Computed values

[PET-OMat-S (machine-learned potential)] SnMnSr (P4/nmm, no. 129) (remark: not the ground state): atomic volume = 28.4 A^3/atom [measured: volume 27.89 Å³/atom (diffraction)]
[HSE] KTl2AlF6 (Fm-3m): atomic volume = 16.8 A^3/atom
[SOGGA] Al₃CuSb₂Te₂ (P4̄m2, no. 115): atomic volume = 27.8 A^3/atom
[r2SCAN-L] Zn₃Hg₃Se₅Te (P3m1, no. 156): atomic volume = 27.6 A^3/atom
[LDA] Ni₂In₂Te (P6̄m2, no. 187): atomic volume = 19.0 A^3/atom
[r2SCAN+D3(BJ)] Al₃Ga₃TeSe₂S₃ (P31m, no. 157), +2% (0001) biaxial strain: atomic volume = 24.9 A^3/atom
[MACE-MPA-0 (machine-learned potential)] Li₅PO (P4/mmm, no. 123): atomic volume = 11.2 A^3/atom
[GGA-PBEsol] Ga₄PBi₃ (R3m, no. 160): atomic volume = 28.6 A^3/atom
[Stillinger-Weber (force field)] ZnSe (R3m), +2% biaxial strain in the (0001) plane: atomic volume = 23.3 A^3/atom [measured: unstrained ZnSe (F-43m): volume 22.76 Å³/atom (diffraction)]
[LDA] Ca2Rh3Sb (R-3m): atomic volume = 18.2 A^3/atom
[PET-MAD-S 1.6 (machine-learned potential)] Sc₃As₂S (Immm, no. 71): atomic volume = 19.6 A^3/atom
[rVV10] PbCl₄ (I4̄2m, no. 121): atomic volume = 29.7 A^3/atom [measured: PbCl4 (C2/c): volume 30.40 Å³/atom (150 K, diffraction)]